First-principles data

Calculations on calcium titanate (#160) with DFT-PBE (remark: without LO-TO splitting) yield a maximum zone-center phonon frequency (no LO-TO splitting) of 614 cm^-1.

With DFT (LDA), we obtain for TiPbSr2O6 (#99) a mh* (harmonic average over directions) of 1.463 m_e.

With DFT-PBEsol, we obtain for Ga3Sb2As (#156) ((0001)-plane biaxial strain: +0.75%) a volume per atom of 27.0 Å^3/atom.

With rev-vdW-DF2, we obtain for ScGe2SbTe5 (#156) a lattice parameter a of 4.214 Å, a cell parameter along the c axis of 17.06 Å, a calculated density of 6.011 g/cc, an average nearest-neighbor distance ⟨dNN⟩ of 2.931 Å, a shortest Te nearest-neighbour distance of 2.887 Å and a largest Te–ligand distance in the first coordination shell of 3.261 Å.

Calculations on SrSnO2S (P4/mmm) with SevenNet-0 (machine-learned potential) yield a bulk modulus K of 105 GPa.

Calculations on ordered Mg0.5Zn0.5GeO3 (#146) (uniaxial strain ε = +1.6% along [0001]) with SevenNet-0 (machine-learned potential) yield a volume per atom of 10.3 Å^3/atom.

Calculations on cubic scandium nitride ((001)-plane biaxial strain: +1.6%) with SCAN yield a volume per atom of 11.6 Å^3/atom. When unstrained ScN (Fm-3m) is measured, the volume is 10.94 Å³/atom (diffraction).

With PBE+D3(BJ), we obtain for Sn2TiS6 (#164) ((0001)-plane biaxial strain: +1.2%) a volume per atom of 21.5 Å^3/atom.

Calculations on beta-GaS (P63/mmc) (-1% biaxial strain in the (0001) plane) with PBE+D3(BJ) yield a lowest ω_opt(Γ) (< 0 if imaginary) of 22.87 cm^-1.

Calculations on Al3ScO6 (#146) (uniaxial strain ε = +1.2% along [0001]) with MACE-MPA-0 (machine-learned potential) yield a total energy per atom referenced to zero strain of 1.210 meV per atom and a uniaxial stress (tension positive) of 3.421 GPa.

With PBE+D3, we obtain for ordered In0.5Ga0.5P0.625As0.375 (#8) (+1.6% [010] uniaxial strain, lateral dimensions fixed) a theoretical band gap Eg of 0.18 eV.

With DFT-HSE06, we obtain for yttrium indium oxide (#155) a theoretical direct band gap of 4.393 eV.

Calculations on Mo5Ti3CN7 (#8) ((010)-plane biaxial strain: +1.2%) with PET-OMAD-S (machine-learned potential) yield a total energy per atom referenced to zero strain of 5.890 meV per atom and a mean biaxial stress (tension positive) of 7.826 GPa.

With mBJ, we obtain for SiGe2N4 (#11) a theoretical band gap Eg of 4.33 eV.

Calculations on AlGaO3 (#8) (external pressure of 3 GPa) with DFT-PBEsol yield a lattice parameter a of 11.95 Å, a b of 2.969 Å, a cell parameter along the c axis of 5.716 Å, a calculated density of 4.883 g/cc, an average nearest-neighbor distance ⟨dNN⟩ of 1.820 Å and a shortest Ga nearest-neighbour distance of 1.811 Å.

With DFT-PBE, we obtain for SnNaHBr2 (#123) a density of electronic states g(E) within roughly 0.2 eV on either side of the Fermi level of 0.173 states/eV per atom.